Compound & Space group & System & Theory & Volume [Å³/atom] & experiment \\
\hline
orthorhombic Sc3InN4 & Cmmm, orthorhombic & (001) plane strained biaxially by +1.5% & GGA-PBEsol & 11.8 & - \\
Nb3B4 & Immm & - & DFT-LDA & 10.1 & volume = 10.97 Å³/atom (diffraction) \\
rhombohedral Ga3AlAs4 & R3m, rhombohedral & - & SG4 & 22.6 & - \\
RbLiGa2S4 & I-4 & +1% biaxial strain in the (100) plane & HSE & 24.3 & - \\
cubic CsRbNaAlH6 & F-43m, cubic & - & GGA-PBEsol & 14.6 & - \\
tetragonal NbNi4 & I4/m, tetragonal & - & HSE & 11.7 & - \\
monoclinic NaAlS2 & C2, monoclinic & - & DFT-LDA & 30.7 & - \\
tetragonal Zr2Ge & I4/mcm, tetragonal & - & DFT-LDA & 19.0 & - \\
hexagonal NbPdSi & P-62m, hexagonal & - & r²SCAN+rVV10 & 15.0 & - \\
trigonal MgPbSnSe3 & P3m1, trigonal & - & r²SCAN & 25.8 & - \\
tetragonal Mo2Al & I4/mmm, tetragonal & - & TPSS & 15.4 & - \\
monoclinic Ca4Ir2PdPtZn2 & Cm, monoclinic & - & optPBE-vdW & 21.1 & - \\